DFT-r2SCAN predicts that TbGa2 [P6/mmm] has a ΔE_f of -0.8 eV per atom. Measurements on it find a formation enthalpy of -216.9 kJ/mol (high-temperature direct synthesis calorimetry).
r2SCAN+U predicts that ZnFe2F6 [P21/c] has a ΔE_f of -2.5 eV per atom.
DFT-r2SCAN gives Nd2GdAuO6 [P-1] a ΔE_f of -2.9 eV per atom.
DFT-r2SCAN gives InGa3 [Fm-3m] a ΔE_f of 0.2 eV per atom.
DFT-r2SCAN gives Ba2AuSi2 [C2/m] a ΔE_f of -0.6 eV per atom.
r2SCAN+U gives CeVSbO6 [P-31c] a ΔE_f of -2.6 eV per atom.
DFT-r2SCAN gives Ba6PtZn [P-31c] a ΔE_f of -0.3 eV per atom.
DFT-r2SCAN predicts that Sc2Ir2Al [Immm] has a ΔE_f of -1.0 eV per atom.
DFT-r2SCAN gives TiFe2Zn [P4/mmm] a ΔE_f of -0.1 eV per atom.
r2SCAN+rVV10 predicts that Fr5NaI6 [C2/m] has a ΔE_f of -1.6 eV per atom.
DFT-r2SCAN predicts that La3Ag4Ga4 [Immm] has a ΔE_f of -0.5 eV per atom.
r2SCAN+U+rVV10 predicts that Pb2NiCl6 [P21/c] has a ΔE_f of -1.3 eV per atom.
DFT-r2SCAN gives CaY5Mg4 [P4/mmm] a ΔE_f of -0.1 eV per atom.
DFT-r2SCAN predicts that SrNi5Ge2 [Immm] has a ΔE_f of -0.2 eV per atom.
DFT-r2SCAN gives PdCu5Si2 [Immm] a ΔE_f of -0.1 eV per atom.
r2SCAN+U+rVV10 predicts that TlHgMn2Cl8 [P-1] has a ΔE_f of -1.1 eV per atom.
DFT-r2SCAN gives YZrNi2P2 [P63/mmc] a ΔE_f of -1.3 eV per atom.
DFT-r2SCAN gives Sc12Ni6Sb [Im-3] a ΔE_f of -0.4 eV per atom.
DFT-r2SCAN predicts that Hf4InGeN2 [P-6m2] has a ΔE_f of -1.2 eV per atom.
r2SCAN+rVV10 gives RbHgIrCl6 [P312] a ΔE_f of -1.1 eV per atom.
DFT-r2SCAN predicts that CaV2B6 [Immm] has a ΔE_f of -0.6 eV per atom.
r2SCAN+rVV10 gives Y2P [R-3m] a ΔE_f of -1.2 eV per atom.
r2SCAN+U predicts that Li4Mn2Ti3V3O16 [P1] has a ΔE_f of -2.7 eV per atom.
r2SCAN+rVV10 gives triclinic H3BO3 a ΔE_f of -1.6 eV per atom. As measured, it has a formation enthalpy of -1094.3 kJ/mol (triclinic, 298 K).